Benchmark for LiSr3Be3(BO3)3F4 (R3m)

Volume: calculated: r2SCAN 11.4 Å³/atom | experiment: 11.13 Å³/atom (153 K, diffraction)
Lattice constant c: calculated: r2SCAN 8.307 Å | experiment: 8.346 Å (153 K, diffraction)
Lattice constant a: calculated: r2SCAN 10.47 Å | experiment: 10.306 Å (153 K, diffraction)